We ran DFT-r2SCAN on K2CdSn (space group Cmcm) and found that its V/N is 38 Å³/atom.
We ran DFT-HSE06 on SrHOCl (space group P6₃mc, no. 186) and found that its V/N is 19 Å³/atom.
Measurements on Ni (Fm-3m) find a volume of 10.94 Å³/atom (293 K, diffraction). When Ni (space group Fm-3m) is calculated with MACE-MPA-0 (machine-learned potential), the V/N is 11 Å³/atom.
When C₈H₁₀P₂ (space group P2₁/c, no. 14) (at 2 GPa) is calculated with rVV10, the V/N is 9 Å³/atom.
We ran PET-OMat-S (machine-learned potential) on SrGe₂Te₃ (space group P3̄m1, no. 164) and found that its V/N is 31 Å³/atom.
We ran DFT-r2SCAN on Cu₃AgSr₄ (space group Pmm2, no. 25) (ε_[100] = +1%, uniaxial) and found that its V/N is 29 Å³/atom.
We ran HSE03 on Al₂AgLiSe₄ (space group I4̄2m, no. 121) and found that its V/N is 24 Å³/atom.
We ran DFT-r2SCAN on In₃Au₄Sb (space group I4/mmm, no. 139) and found that its V/N is 23 Å³/atom.
When Fe₂RhIr₅Zr₈ (space group Cm, no. 8) is calculated with DFT-r2SCAN, the V/N is 18 Å³/atom.
We ran DFT-r2SCAN on In₄Ir (space group Im3̄m, no. 229) and found that its V/N is 24 Å³/atom.
We ran r²SCAN+rVV10 on RuHfCl₆ (space group P3̄1m, no. 162) and found that its V/N is 24 Å³/atom.
We ran MS-B86bl on PdCo3GeSi3 (space group R3) (at 20 GPa) and found that its V/N is 11 Å³/atom.
We ran PET-OMat-S (machine-learned potential) on SrGe₄Se₄S (space group Immm, no. 71) and found that its V/N is 24 Å³/atom.
When ScAuO₂ (space group R3̄m, no. 166) is calculated with r²SCAN+D3(BJ), the V/N is 14 Å³/atom.
As measured, unstrained NbS (P63/mmc) has a volume of 15.42 Å³/atom (diffraction). When NiAs-type NbS (ε_[112̄0] = -2.25%, uniaxial) is calculated with DFT-r2SCAN, the V/N is 15 Å³/atom.
When MoCdF₆ (space group R3̄, no. 148) (+0.8% (0001) biaxial strain) is calculated with WC, the V/N is 15 Å³/atom.
When BiInKH (space group P3m1, no. 156) is calculated with DFT-PBEsol, the V/N is 28 Å³/atom.
In the lab, SnCdLi2S4 (Pmn21) shows a volume of 22.48 Å³/atom (296 K, diffraction). We ran DFT (LDA) on SnCdLi₂S₄ (space group I4̄2m, no. 121) and found that its V/N is 21 Å³/atom.
We ran HSE06+D3 on C₂H₆IBi (space group Pbca, no. 61) and found that its V/N is 16 Å³/atom.
When hexagonal Mn5Ge3 (space group P63/mcm) (-1.2% biaxial strain in the (0001) plane) is calculated with CHGNet 0.3.0 (machine-learned potential), the V/N is 14 Å³/atom.
We ran SevenNet-0 (machine-learned potential) on CePtPO (space group P4/nmm) (at 16 GPa) and found that its V/N is 15 Å³/atom.
When GaAlNi₄Ti₂ (space group P4/mmm, no. 123) is calculated with DFT-r2SCAN, the V/N is 13 Å³/atom.
As measured, unstrained GaAgS2 (I-42d) has a volume of 21.30 Å³/atom (diffraction). We ran PET-OMat-S (machine-learned potential) on GaAgS₂ (space group P3m1, no. 156) (ε_[112̄0] = -1.5%, uniaxial) and found that its V/N is 20 Å³/atom.
When Co₂FeZr₂ (space group Immm, no. 71) is calculated with SevenNet-l3i5 (machine-learned potential), the V/N is 16 Å³/atom.
When Hg₂Zn₂SeTe₃ (space group Cm, no. 8) is calculated with MACE-MPA-0 (machine-learned potential), the V/N is 32 Å³/atom.
When Ga₄LaCa (space group F4̄3m, no. 216) is calculated with DFT-PBEsol, the V/N is 20 Å³/atom.
We ran PET-MAD-S 1.6 (machine-learned potential) on cubic perovskite TaSrO₃ (space group Pm3̄m, no. 221) and found that its V/N is 13 Å³/atom.
When Zr₂CaSrO₆ (space group Pmn2₁, no. 31) is calculated with DFT-r2SCAN, the V/N is 13 Å³/atom.
When Ca₂Ge₄Se₃S₃ (space group P2/m, no. 10) is calculated with DFT-r2SCAN, the V/N is 23 Å³/atom.
We ran DFT-r2SCAN on Lu₄CO₃ (space group Cmmm, no. 65) (-3% (001) biaxial strain) and found that its V/N is 13 Å³/atom.
We ran DFT-r2SCAN on NbHf₄N₄ (space group I4/m, no. 87) (at 20 GPa) and found that its V/N is 12 Å³/atom.
We ran DFT-r2SCAN on SnZn4Se5 (space group I4/mmm) and found that its V/N is 20 Å³/atom.